| formula | space group | case | functional | remark | result | observed |
|---|---|---|---|---|---|---|
| As2CsRu4Ti2 | I4/mmm | - | r2SCAN meta-GGA | - | volume 21 Å^3/atom | - |
| Ac2AsKTe2 | P-3m1 | - | HSE06 hybrid DFT | - | theoretical band gap 1.5 eV | - |
| ε-NTa | P-62m | - | revTPSS | - | volume 11 Å^3/atom | volume = 11.34 Å³/atom (diffraction) |
| CuMg2Zn3 | P63/mmc | (10-11) face | r2SCAN meta-GGA | - | specific surface energy 1.2 J/m² | - |
| GaLiO13Sn2Ta2Zr | C2221 | - | HSE06 hybrid DFT | - | volume 11 Å^3/atom | - |
| CuI2O2Sr2 | P4/mnc | - | r²SCAN+U+rVV10 | - | interlayer sliding barrier 0.35 meV Å⁻²; sliding barrier ΔE_slide (larger value if there are two inequivalent gaps) 0.35 meV Å⁻² | - |
| Al4Fe5Ni | R3m | - | r2SCAN meta-GGA | - | formation energy -0.2 eV atom⁻¹ | - |
| L12 AlPt3 | - | (110) face | r2SCAN meta-GGA | - | specific surface energy 2.0 J/m² | - |
| Al2Ni10Y5 | Cm | - | r2SCAN meta-GGA | - | formation energy -0.4 eV atom⁻¹ | - |
| AsLa4P3 | Pm-3m | - | HSE06 hybrid DFT | - | theoretical direct band gap 0.08 eV | - |
| Hf4In2AlN2 | P63/mmc | (0001) surface | r²SCAN+rVV10 | - | specific surface energy 0.7 J/m² | - |
| CaMoO6Pt | P312 | - | r²SCAN+rVV10 | - | incompressibility 114 GPa | - |
| AcGePb | Cmcm | - | r2SCAN meta-GGA | - | net magnetization 0.0 μ_B/atom | - |
| CaNNi | P42/mmc | (102) face, no spin | r2SCAN meta-GGA | - | specific surface energy 1.5 J/m² | - |
| TlAl3P4S16 | P-4 | - | HSE06+D3 | - | net magnetization 0.0 μ_B/atom | - |
| ZnGa7Al7PbAs16 | C2 | (22-1) surface | r2SCAN meta-GGA | - | specific surface energy 0.8 J/m² | - |
| wurtzite-derived Mg2N3Sb | - | (110) face | r2SCAN meta-GGA | - | specific surface energy 1.8 J/m² | - |
| wurtzite BAs | P63mc | interstitial H | r²SCAN, against HSE06's band edges | - | defect donor level below the conduction band edge 1.49 eV; defect acceptor level above the valence band edge 0.53 eV; deepest defect level measured from the nearest band edge 0.53 eV; formation energy of interstitial H⁺ with the Fermi level at the valence band maximum 2.71 eV | - |
| wurtzite AlAs | P63mc | - | G0W0 with spin-orbit coupling | - | theoretical band gap 2.7 eV | AlAs (F-43m): band gap = 2.16 eV |
| HgPd5 | C2/m | - | DFT-LDA | - | net magnetization 0.0 μ_B/atom | - |
| Nb4O9(O2) | P1 | - | HSE06 hybrid DFT | - | theoretical direct band gap 3.48 eV; theoretical fundamental gap including spin–orbit effects 3.31 eV | - |
| Cu2GeNi | P4/mmm | - | r2SCAN meta-GGA | - | net magnetization 0.0 μ_B/atom | - |
| AsCs3Se3W | Pnma | neutral selenium vacancy | r2SCAN meta-GGA | - | total magnetic moment change ΔM upon vacancy formation 0.00 μ_B | - |
| NdAl3C3 | P63/mmc | (0001) surface | r2SCAN meta-GGA | - | vacuum work function 2.0 eV | - |
| In10MgS6Se10 | R-3m | - | DD-r²SCANH with spin-orbit coupling | - | DD-r2SCANH minimum direct gap minus fundamental gap 0.03 eV | - |
| La5O12W2 | C2/m | (11-1) face | r²SCAN+U+rVV10 | - | specific surface energy 1.1 J/m² | - |
| GeSiTi | Cmcm | (041) face | r2SCAN meta-GGA | - | specific surface energy 1.2 J/m² | - |
| As2Ca4Se | I-42d | - | r2SCAN meta-GGA | - | formation energy -1.7 eV atom⁻¹ | - |
| Ba7Br2In4Sn6Zn2 | R3m | - | r²SCAN+rVV10 | - | density 5.60 g/cm^3; E_compound − E_competing phases 39 meV per atom; crystal binding energy relative to isolated atoms 3.46 eV atom⁻¹; density of states at the Fermi energy 0.28 per eV per atom | - |
| As3Ba3Bi | P213 | - | r²SCAN+rVV10 | - | incompressibility 33 GPa | - |
| Ba4Bi2RhIrO10 | C2 | (001) surface | r2SCAN meta-GGA | from the mean of two faces 0.7 eV apart | ionisation energy I at the semilocal level 2.25 eV; χ (semilocal DFT) 1.84 eV | - |
| BeO4Rb2Si | F-43m | - | r2SCAN meta-GGA | - | rigidity modulus 65 GPa; modulus of elasticity in tension 163 GPa | - |